First-principles data

Compound  Space group  Case  Method  Remark  Result  observed
As2 Ba1 Sc2  I4/mmm  -  r2SCAN  -  lattice constant a 4.436 Å; lattice constant c 13.77 Å; density 4.621 g/cm³; mean distance to the nearest neighbour 2.902 Å  -
La6 Mo1 O12  R-3  -  r2SCAN  -  lattice constant a 10.29 Å; lattice constant c 9.939 Å; density 6.125 g/cm³; mean distance to the nearest neighbour 2.189 Å; shortest distance from La to its first shell of neighbours 2.329 Å; longest distance from La to its first shell of neighbours 2.761 Å  -
alpha-titanium  P63/mmc  -  PBEsol  -  lattice constant a 2.901 Å; lattice constant c 4.590 Å; density 4.752 g/cm³; mean distance to the nearest neighbour 2.841 Å; shortest distance from Ti to its first shell of neighbours 2.841 Å; longest distance from Ti to its first shell of neighbours 2.901 Å  a = 2.95, c = 4.684 Å (α, hP2, 298 K), density = 4.51 g/cm³ (α, hcp, 293 K)
Ag4 Au2 Nb1 S8 Ta1  P-4m2  -  r2SCAN  -  lattice constant a 8.613 Å; lattice constant c 5.880 Å; density 5.162 g/cm³; mean distance to the nearest neighbour 2.412 Å; mean distance from S to its 4 nearest neighbours 2.484 Å  -
LaPtIn3  I4mm  -1% biaxial strain in the (001) plane  r2SCAN  -  lattice constant a 4.480 Å; lattice constant c 12.30 Å; density 9.122 g/cm³; mean distance to the nearest neighbour 2.825 Å; shortest distance from In to its first shell of neighbours 2.616 Å; longest distance from In to its first shell of neighbours 3.168 Å  -
Al1 As2 In2 P1  Cm  -  r2SCAN  -  lattice constant a 13.78 Å; lattice constant b 4.165 Å; lattice constant c 5.898 Å; density 4.741 g/cm³; mean distance to the nearest neighbour 2.465 Å; β of the conventional cell 115.2 °  -
Ge1 S1 Sn1 Te1  R3m  -  PBEsol  -  lattice constant a 4.109 Å; lattice constant c 20.51 Å; density 5.832 g/cm³; mean distance to the nearest neighbour 2.787 Å; shortest distance from S to its first shell of neighbours 2.743 Å; longest distance from S to its first shell of neighbours 2.908 Å  -
α-silver gallium oxide  -  -  r2SCAN  -  lattice constant a 2.991 Å; lattice constant c 18.63 Å; density 7.232 g/cm³; mean distance to the nearest neighbour 2.024 Å; shortest distance from Ga to its first shell of neighbours 1.998 Å; longest distance from Ga to its first shell of neighbours 1.998 Å  a = 2.989, c = 18.534 Å (3-layer polytype, powder)
Cr1 Mo2 S2 Se4  P3m1  -3% biaxial strain in the (0001) plane  r²SCAN+rVV10  not the ground state; doubtful  lattice constant a 3.128 Å; lattice constant c 20.01 Å; density 6.113 g/cm³; mean distance to the nearest neighbour 2.432 Å; shortest distance from Mo to its first shell of neighbours 2.496 Å; longest distance from Mo to its first shell of neighbours 2.496 Å  -
Au2 K1 Rb1 Se2  Amm2  -  r2SCAN  -  lattice constant a 6.833 Å; lattice constant b 6.686 Å; lattice constant c 8.295 Å; density 5.928 g/cm³; mean distance to the nearest neighbour 2.757 Å; mean distance from Se to its 2 nearest neighbours 2.437 Å  -
C8 Si5 Ti3  P3m1  -  r2SCAN  -  lattice constant a 3.169 Å; lattice constant c 20.90 Å; density 3.473 g/cm³; mean distance to the nearest neighbour 1.912 Å  -
Ag2SiS3  Cmc21  -  r2SCAN  -  lattice constant a 11.55 Å; lattice constant b 7.051 Å; lattice constant c 6.282 Å; density 4.415 g/cm³; mean distance to the nearest neighbour 2.242 Å  Ag2SiS3 (monoclinic, P21/c): density = 4.3988 g/cm³ (calculated from X-ray cell)
Cu2 Ge2 Zr1  Fmmm  -  r2SCAN  -  lattice constant a 5.393 Å; lattice constant b 5.396 Å; lattice constant c 10.59 Å; density 7.837 g/cm³; mean distance to the nearest neighbour 2.506 Å; mean distance from Ge to its 5 nearest neighbours 2.395 Å  -
Ag5 Bi1 F8  C2/m  -  r2SCAN  -  lattice constant a 9.687 Å; lattice constant b 7.585 Å; lattice constant c 7.366 Å; density 6.596 g/cm³; mean distance to the nearest neighbour 2.317 Å; β of the conventional cell 123.1 °  -
Al1 Au1 Pd4  P-1  -  r2SCAN  -  lattice constant a 3.768 Å; lattice constant b 4.807 Å; lattice constant c 5.707 Å; density 11.91 g/cm³; mean distance to the nearest neighbour 2.706 Å; mean distance from Al to its 12 nearest neighbours 2.752 Å  -
Al2 As4 Ca3  C2/c  -  HSE06  -  lattice constant a 13.00 Å; lattice constant b 10.13 Å; lattice constant c 6.636 Å; density 3.602 g/cm³; mean distance to the nearest neighbour 2.610 Å; β of the conventional cell 90.84 °  density = 3.71 g/cm³ (X-ray density, X-ray diffraction)
W2MoS5Te  P3m1  -  rVV10  -  lattice constant a 3.277 Å; lattice constant c 19.10 Å; density 7.025 g/cm³; mean distance to the nearest neighbour 2.481 Å  -
Pt2 Se4 Te2 Ti1  P-3m1  -  r²SCAN+D3(BJ)  -  lattice constant a 3.790 Å; lattice constant c 16.60 Å; density 8.116 g/cm³; mean distance to the nearest neighbour 2.585 Å; shortest distance from Pt to its first shell of neighbours 2.546 Å; longest distance from Pt to its first shell of neighbours 2.626 Å  -
CaCo2Si2  I4/mmm  -1.2% biaxial strain in the (001) plane  r2SCAN  -  lattice constant a 3.819 Å; lattice constant c 9.979 Å; density 4.885 g/cm³; mean distance to the nearest neighbour 2.391 Å; shortest distance from Si to its first shell of neighbours 2.236 Å; longest distance from Si to its first shell of neighbours 2.236 Å  unstrained CaCo2Si2 (I4/mmm): a = 3.916, c = 9.918 Å (X-ray diffraction)
Co1 Nb2  I4/mcm  -  r2SCAN  -  lattice constant a 6.078 Å; lattice constant c 5.000 Å; density 8.800 g/cm³; mean distance to the nearest neighbour 2.569 Å  -
Ba1 Bi1 O6 P1  P312  -  r2SCAN  -  lattice constant a 5.150 Å; lattice constant c 5.731 Å; density 5.970 g/cm³; mean distance to the nearest neighbour 1.881 Å  -
CdHg3ZnTe5  R3m  -  r2SCAN  -  lattice constant a 4.582 Å; lattice constant c 56.19 Å; density 6.914 g/cm³; mean distance to the nearest neighbour 2.783 Å  -
LaCo2As2  Fmmm  -  r2SCAN  -  lattice constant a 5.765 Å; lattice constant b 5.767 Å; lattice constant c 10.37 Å; density 7.830 g/cm³; mean distance to the nearest neighbour 2.512 Å; mean distance from As to its 4 nearest neighbours 2.331 Å  -
Al1 B2 N3  I-4m2  at 1.5 GPa  r2SCAN  -  lattice constant a 2.708 Å; lattice constant c 11.88 Å; density 3.456 g/cm³; mean distance to the nearest neighbour 1.646 Å; shortest distance from N to its first shell of neighbours 1.610 Å; longest distance from N to its first shell of neighbours 1.617 Å  -